Computed values

Compound	Space group	System	Functional	Computed band gap [eV]	measured
Al₄As₄CdS	R3m	-	GGA-PBEsol	1.44	-
Hg2TeS	R-3m	-	MS2	0.00	-
Sc5InN6	Cmmm	-	optB88-vdW	0.42	-
ordered MoS₁.₅Se₀.₅	Pmn2₁	-	HSE06@PBE	1.23	MoS1.5Se0.5 (alloy, P63/mmc): optical gap 1.79 eV (1 layer, photoluminescence)
Pd3In	Pm-3m	-	DFT-LDA	0.00	-
MoS₂	-	atomically thin sheet, uniaxial strain of -2% parallel to the shortest primitive vector	GGA-PBE	1.77	-
As₄B₂Ba₃	P2₁2₁2₁	+1% (010) biaxial strain	GGA-PBEsol	1.40	-
ordered CuBr₀.₅I₀.₅	Pmc2₁	at the lattice parameters of Cu₂ClI	HSEsol	2.33	-
Al₃AsP₂	Cm	at the lattice parameters of Ga₃P₂As	GGA-PBEsol	1.68	-
ordered Al₀.₇₅Ga₀.₂₅Bi	P-43m	biaxially strained by +1% in the (001) plane, cell otherwise fixed	r2SCAN+D3(BJ)	0.00	-
HfNbO₈VZr	I-4	external pressure of 6 GPa	HSEsol	2.46	-
wurtzite CdSe	P63mc	-0.8% biaxial strain in the (11-20) plane	HSE06@PBE	1.44	unstrained CdSe (P63mc): band gap 1.74 eV (300 K)